Volume: calculated and measured

LuSF (R-3m): calculated: PBEsol 17.93 Å³/atom; r2SCAN 18.3 Å³/atom; PBE 18.74 Å³/atom | measured: 18.72 Å³/atom (diffraction)
SmMgPt (P-62m): calculated: PBE 22.31 Å³/atom; r2SCAN 21.95 Å³/atom | measured: 21.82 Å³/atom (diffraction)
C9H4Cl6O4 (P21): calculated: r2SCAN+rVV10 14.47 Å³/atom | measured: 15.02 Å³/atom (173 K, diffraction)
MgCrO4 (C2/m): calculated: r2SCAN+rVV10 12.21 Å³/atom; r2SCAN 12.34 Å³/atom; HSE06 12.39 Å³/atom | measured: 12.47 Å³/atom (diffraction)
C10H10N2O (P-1): calculated: r2SCAN+rVV10 8.56 Å³/atom | measured: 9.31 Å³/atom (173 K, diffraction)
KNa2AuO2 (Pnnm): calculated: PBE 18.86 Å³/atom; LDA 16.82 Å³/atom; r2SCAN 17.87 Å³/atom | measured: 18.71 Å³/atom (diffraction)
BaWTeO5F2 (P21/c): calculated: r2SCAN 15.27 Å³/atom; r2SCAN+rVV10 14.8 Å³/atom | measured: 15.17 Å³/atom (293 K, diffraction)
CsCl-type ZrCo: calculated: PBE 16.3 Å³/atom; r2SCAN 16.53 Å³/atom; PBE0 17.06 Å³/atom | measured: 16.29 Å³/atom (diffraction); 16.09 Å³/atom (diffraction)
C2H4N4 (Cc): calculated: PET-MAD-S 1.6+D3(BJ) (machine-learned potential) 9.608 Å³/atom; r2SCAN+D3(BJ) 9.29 Å³/atom; r2SCAN 10.27 Å³/atom | measured: 10.35 Å³/atom (296 K, diffraction)
C5H9N3S (P-1): calculated: r2SCAN+rVV10 9.76 Å³/atom | measured: 10.62 Å³/atom (298 K, diffraction)
senarmontite (Sb2O3): calculated: LDA 16.14 Å³/atom; PBE0 18.88 Å³/atom; r2SCAN 18.03 Å³/atom | measured: 17.10 Å³/atom (diffraction); 17.34 Å³/atom (diffraction); 17.17 Å³/atom (diffraction)
K3HSe2O8 (C2/c): calculated: r2SCAN 15.42 Å³/atom; r2SCAN+rVV10 14.89 Å³/atom | measured: 15.53 Å³/atom (diffraction)